First-principles data

In experiments on Ba4Ga2O7 (P21/c), the volume is 17.47 Å³/atom (diffraction). r2SCAN gives Ba4Ga2O7 [P21/c] a volume per atom of 17.5 Å³ per atom.
r2SCAN gives MgHg4SeS4 [I-4] a volume per atom of 25.9 Å³ per atom.
r2SCAN gives intermetallic NaCa2Zn2Ga9 [Immm] a volume per atom of 18.9 Å³ per atom.
r2SCAN predicts that LiY7SnSi7 (lithium yttrium tin silicide) [Pmmn] has a volume per atom of 21.9 Å³ per atom.
r2SCAN predicts that Ru3B [P-3m1] has a volume per atom of 11.8 Å³ per atom.
r2SCANh gives Ti2Si2O7 [C2/m] a volume per atom of 11.0 Å³ per atom.
r2SCAN+rVV10 gives Nb2TeSe3I4 [Pc] a volume per atom of 35.4 Å³ per atom.
r2SCAN gives WCoSi (tungsten cobalt silicide) [Ama2] a volume per atom of 12.0 Å³ per atom.
r2SCAN+rVV10 predicts that BaNiC2 (barium nickel carbide) [P4/mmm] has a volume per atom of 20.9 Å³ per atom.
r2SCAN gives PbHfO4 (lead hafnium oxide) [P21212] a volume per atom of 12.9 Å³ per atom.
r2SCAN predicts that Zr6Pd16Si7 (zirconium palladium silicide) [R3m] has a volume per atom of 15.7 Å³ per atom.
r2SCAN gives Cd2Zn3O5 [Pna21] a volume per atom of 13.4 Å³ per atom.
In the lab, TiO2 (P42/mnm) shows a volume of 10.40 Å³/atom (diffraction). r2SCAN gives TiO2 (titanium oxide) [C2/m] a volume per atom of 12.8 Å³ per atom.
r2SCAN predicts that Ba8V15TcO40(SeO3)8 [Pm] has a volume per atom of 14.2 Å³ per atom.
r2SCAN+rVV10 predicts that Ac2TeSe [P63/mmc] has a volume per atom of 34.4 Å³ per atom.
r2SCAN gives Cd2PdO4 [P4122] a volume per atom of 13.2 Å³ per atom.
r2SCAN+rVV10 predicts that Li6Bi7Te14 (lithium bismuth telluride) [P2/m] has a volume per atom of 30.0 Å³ per atom.
r2SCAN+rVV10 predicts that Sr32Te31 (strontium telluride) [Pm-3m] (nonmagnetic calculation) has a volume per atom of 37.5 Å³ per atom.
r2SCAN predicts that Sr5Ru3H16 (strontium ruthenium hydride) [Imm2] has a volume per atom of 12.2 Å³ per atom.
r2SCAN predicts that MnGa3Nb11MoO36 [P1] has a volume per atom of 11.8 Å³ per atom.
r2SCAN+U+rVV10 predicts that Li2V4O11 (lithium vanadium oxide) [P-1] has a volume per atom of 15.4 Å³ per atom.
r2SCAN predicts that intermetallic Ti4NiBi2 [I4/mcm] has a volume per atom of 19.4 Å³ per atom.
r2SCAN gives intermetallic Sc2Co3Ga [P63/mmc] a volume per atom of 14.6 Å³ per atom.
HSEsol predicts that wurtzite-derived BeCN2 has a volume per atom of 6.0 Å³ per atom.
r2SCAN gives Cs2Zr7Ta2C6Bi4 [P-1] a volume per atom of 22.3 Å³ per atom.
PBEsol predicts that intermetallic NiPt3Sn4 [P-3m1] has a volume per atom of 19.2 Å³ per atom.
Experimentally, Rb2Sn2O3 (R-3m) has a volume of 23.07 Å³/atom (diffraction). HSE06 gives Rb2Sn2O3 [R-3m] a volume per atom of 23.7 Å³ per atom.
r2SCAN+rVV10 predicts that Mg2Sb4SiBr8 [P3m1] has a volume per atom of 32.3 Å³ per atom.
r2SCAN gives Y4ThN5 (yttrium thorium nitride) [C2/m] a volume per atom of 15.2 Å³ per atom.
r2SCAN+U predicts that Pb5V3O13 (lead vanadium oxide) [P-1] has a volume per atom of 15.6 Å³ per atom.
HSE06 gives Lu4Sn3O12 (lutetium tin oxide) [P-1] a volume per atom of 12.6 Å³ per atom.
HSE06 gives Y8(CN2)3N6 [P-31m] a volume per atom of 14.8 Å³ per atom.